| Compound | Space group | Case | Method | Remark | Result | experiment |
|---|---|---|---|---|---|---|
| Co2(AsO4)(OH) | Pnnm | - | r²SCAN+U | - | maximum on-site magnetic moment 2.62 μB; saturation magnetisation μ_0M_s 0.00 T; ferromagnetic stabilization energy relative to the lowest competing magnetic order -12 meV per magnetic atom | - |
| Sc4TiCo5 | P4/mmm, no. 123 | - | r²SCAN | - | V/N 15.0 Å³/atom | - |
| Sr14Nb6O29 | P1, no. 1 | (102) surface plane | r²SCAN | - | surface energy γ 0.92 J m-2 | - |
| monoclinic HfO2 | - | Ni_i | the study of a defect (r²SCAN, against HSE06's band edges) | - | mid-gap defect formation energy in the most favourable chemical-potential limit 2.16 eV; ΔE_f of the interstitial (E_F at mid-gap, μ of the pure element) 2.16 eV | - |
| Zr48Ge16C | P2, no. 3 | spin-unpolarized | r²SCAN | - | enthalpy of formation -0.59 eV per atom | - |
| SrZnPF | P4/nmm, no. 129 | (102) surface plane | HSE06, as a correction to r²SCAN+rVV10 | - | IP (HSE06, most stable facet) 4.03 eV; electron affinity (EA) from the HSE06 hybrid functional 2.32 eV | - |
| BaNb2O6 | Pbam, no. 55 | (001) surface plane | the study of adsorption in HSE06 (starting from r²SCAN's structures) | - | CO adsorption energy (HSE06) -0.23 eV | - |
| L10 PtZn | P4/mmm, no. 123 | (102) surface plane | r²SCAN+rVV10 | - | vacuum work function 4.75 eV | - |
| CaNb2O4 | Pbcm, no. 57 | - | DD-r²SCANH with spin-orbit coupling | - | theoretical E_g 2.20 eV | - |
| Heusler Ni2NbGa | - | (110) surface plane | the study of adsorption in HSE06 (starting from r²SCAN's structures) | - | ΔE_O* (HSE06) -1.91 eV; ΔE_N* (HSE06) -2.05 eV; HSE06 adsorption energy of N relative to that of O -0.142 eV | - |
| Au31GaS16 | R-3m | no spin | B3LYP | - | volumetric mass density 8.66 g/cm³ | - |
| Zr3SnN | Cmcm, no. 63 | - | r²SCAN | - | shear elastic modulus 70 GPa; Young's modulus 180 GPa | - |
| Lu2Ni2Zn | Immm, no. 71 | - | r²SCAN | - | volumetric mass density 10.29 g/cm³; energy above the convex hull of competing phases -19 meV atom⁻¹; cohesive energy 4.34 eV per atom; density of states at the Fermi level 0.51 per eV per atom | - |
| Y6Bi17FeO36 | P1, no. 1 | (010) surface plane | r²SCAN | may be polar | surface energy γ 0.53 J m-2 | - |
| alpha-Ga4GeO8 | C2/m, no. 12 | - | r²SCAN | - | bulk modulus K 176 GPa | - |
| BaHf4Se8 | R-3m, no. 166 | - | r²SCAN | - | volumetric mass density 6.37 g/cm³; energy above the convex hull of competing phases -9 meV atom⁻¹; cohesive energy 5.34 eV per atom; density of states at the Fermi level 0.33 per eV per atom | - |
| spinel ZnGa2O4 | - | - | the Bethe-Salpeter equation (on r²SCAN's bands) | - | E_b^BSE (lowest singlet exciton) 0.240 eV; energy of the first bright exciton relative to the lowest singlet exciton 0.000 meV; E(first non-dark singlet) − E(S_1) 0.000 meV; total oscillator strength of the first bright excitonic transition 1.57 per nm³; oscillator strength f of the lowest-energy bright exciton, maximized over light polarization 1.6 per nm³; singlet–triplet exchange splitting of the lowest exciton 19.2 meV | - |
| kesterite Cu2BeSnS4 | - | (102) surface plane | HSE06, as a correction to r²SCAN+rVV10 | - | HSE06 ionization potential 6.02 eV; electron affinity (EA) from the HSE06 hybrid functional 4.24 eV | - |
| ordered Hf0.375Zr0.625N | R-3m, no. 166 | - | r²SCAN | - | V/N 11.9 Å³/atom | - |
| Sr4TiN4 | P-1 | - | HSE | - | magnetic moment 0.00 μB per atom | - |
| Sr2Ag16Hg | R3m, no. 160 | - | r²SCAN | - | V/N 20.3 Å³/atom | - |
| wurtz-stannite Cu2MgSiSe4 | - | (010) surface plane | r²SCAN+rVV10 | - | electron affinity (semilocal DFT) 3.70 eV; IE (semilocal DFT) 5.06 eV | - |
| TlAsSe3 | R3m, no. 160 | - | r²SCAN+rVV10 | - | theoretical E_g 0.31 eV | - |
| Nb3Rh | Pm-3n | - | the RPA on the volume (on r²SCAN's orbitals) | - | RPA equilibrium volume 16.97 Å³/atom | volume 16.73 Å³/atom (diffraction) |